crystal  symmetry  system  functional  remark  result  measured
monoclinic Ca₆O₅F  C2/m  -  DFT (PBEsol)  -  E_f -2.95 eV/atom  -
tetragonal CoRhP  P4/nmm  neutral phosphorus-on-cobalt antisite, 24-atom supercell, elemental reference states  DFT-LDA  doubtful: it includes the strain energy of another functional's geometry  formation energy E_f 2.52 eV  -
triclinic Cd₂PbSnBr₄I₄  P-1  -  rev-vdW-DF2  doubtful: it includes the strain energy of another functional's geometry  E_f -0.97 eV/atom  -
Mg3Pd2In  P4/mmm  (110) surface, 6.6 Å film  r2SCAN+SOC  -  mean density of states in a window of roughly ±0.2 eV centred on EF 0.281 states/eV per atom  -
CoCu2Al4  C2/m  (110) surface, 7.9 Å film  DFT (PBEsol)  -  electron work function 4.33 eV  -
monoclinic BiAuBaSe₃  P2₁/m  (010) slab, slab thickness = 8.5 Å  r2SCAN meta-GGA  doubtful: the cells may differ in a second way, such as a distortion that only some of them made, so their differences needn't come from the stated change  E_vac − E_CBM 4.30 eV  -
Hf2TaSi2  P4/mbm  (100) surface, 16.9 Å film  HSE06 hybrid DFT  doubtful: it includes the strain energy of another functional's geometry  surface energy γ 2.88 J/m²  -
Hf4NbC2N3  I4mm  neutral H interstitial, 50-atom cell, from the pure elements  r2SCAN meta-GGA  -  formation energy E_f 1.40 eV  -
tetragonal gallium phosphide (GaP)  P4₂/mnm  -  r2SCAN-L  -  volume 21.4 Å3/atom  GaP (F-43m): volume 20.24 Å³/atom (diffraction)
tetragonal IrTa  I4₁/amd  -  DFT (PBEsol)  without LO-TO splitting  maximum zone-center phonon frequency (no LO-TO splitting) 213 1/cm  -
Au4In7Bi  P-43m  neutral Au interstitial, 24-atom cell, from the pure elements  AM05  doubtful: it includes the strain energy of another functional's geometry  formation energy E_f 0.60 eV  -
trigonal Sn₂AuCo₃  P-3m1  (10-10) slab, slab thickness = 3.7 Å  DFT (PBEsol)  -  electron work function 4.40 eV  -
monoclinic SnSrGeO₅  C2/c  substitutional lead impurity at the tin site, 1 of 4 replaced  PET-OMat-S (machine-learned potential)  -  substitution energy E_sub 2.53 eV  -
tetragonal Au₄Sc  I4/m  -  BLYP  -  volume 19.4 Å3/atom  -
monoclinic Mo₂WSe₆  Cm  -  MACE-MPA-0+D3(BJ) (machine-learned potential)  -  E_f -0.66 eV/atom  -
cubic CuNi₃O  Pm-3m  neutral nickel-on-copper antisite, supercell size: 40 atoms  r2SCAN meta-GGA  doubtful  total magnetization of the cell 4.918 Bohr magnetons  -
SnGeSTe  Pm  sheet, 2 layers  DFT-LDA  doubtful  E_vac − E_CBM 4.91 eV  -
YZrBi  P4/nmm  (100) surface, 8.6 Å film  r2SCAN meta-GGA  -  average nearest-neighbor distance ⟨dNN⟩ 3.116 Å; distance between the top and bottom atomic planes of the slab 6.962 Å; minimum atomic pair distance r_min 3.037 Å  -
orthorhombic Ge₃Si  Pmma  substitutional gallium impurity at the germanium site (site 3 of 3), 1 of 24 replaced  MACE-MPA-0 (machine-learned potential)  -  substitution energy E_sub 0.18 eV  -
orthorhombic TiMnAgS₄  Imma  -  PBEsol+DMFT  -  largest local d moment surviving at long times in the paramagnet 3.399 Bohr magnetons; maximum instantaneous local moment of a d shell 3.605 Bohr magnetons  -
monoclinic zirconium ditelluride (ZrTe₂)  C2/m  -  TM  -  calculated bandgap 0.00 eV  -
monoclinic GaIn₅As₂Sb₄  Cm  -  PET-MAD-S 1.6 (machine-learned potential)  -  volume 31.6 Å3/atom  -
cubic TaAlMg₄O₈  F-43m  substitutional molybdenum impurity at the tantalum site, 1 of 4 replaced  r2SCAN meta-GGA  doubtful  max. atomic spin moment ms 0.568 Bohr magnetons  -
tetragonal NbLa₂O₅  I4/m  neutral missing oxygen atom (next to 1 Nb), supercell size: 32 atoms  DFT (PBEsol)  doubtful: the moment doesn't fit the electron count, so bands are partly filled on this k-mesh  total magnetization of the cell 0.500 Bohr magnetons; max. atomic spin moment ms 0.104 Bohr magnetons  -
tetragonal HfScSb  P4/nmm  neutral antimony-on-scandium antisite, supercell size: 24 atoms  optB86b-vdW  -  mean density of states in a window of roughly ±0.4 eV centred on EF 0.828 states/eV per atom  -
tetragonal Pd₅YMgAs₂  P4/mmm  -  DFT-LDA  -  mean density of states in a window of roughly ±0.4 eV centred on EF 0.337 states/eV per atom  -
cubic ZnNi₄Mg  F-43m  substitutional silver impurity at the zinc site, 1 of 4 replaced  DFT-LDA  doubtful: it includes the strain energy of another functional's geometry  substitution energy E_sub 0.45 eV  -
tetragonal Cu₃AgSr₂P₄  P-4m2  neutral missing phosphorus atom (site 2 of 3), supercell size: 30 atoms  r2SCAN+SOC  -  mean density of states in a window of roughly ±0.4 eV centred on EF 0.335 states/eV per atom  -
tetragonal Zn₆S₂Se₃Te  P-4m2  neutral missing selenium atom (site 2 of 2), supercell size: 24 atoms  HSE06 hybrid DFT  -  mean outward relaxation of the nearest neighbours around the defect -0.089 Å; largest displacement of a host atom 0.760 Å  -
HfTi2SiO8  Cmm2  (100) surface, 9.6 Å film  r2SCAN meta-GGA  -  surface energy γ 1.01 J/m²  -
Ba2LaTaO6  R-3  Y substituting for Ba, 1 in 8  DFT (PBEsol)  -  substitution energy E_sub 1.03 eV  -
hexagonal Al₃AuY₃Si₂  P-62m  -  DFT (PBEsol)  -  bulk modulus K 96 GPa  -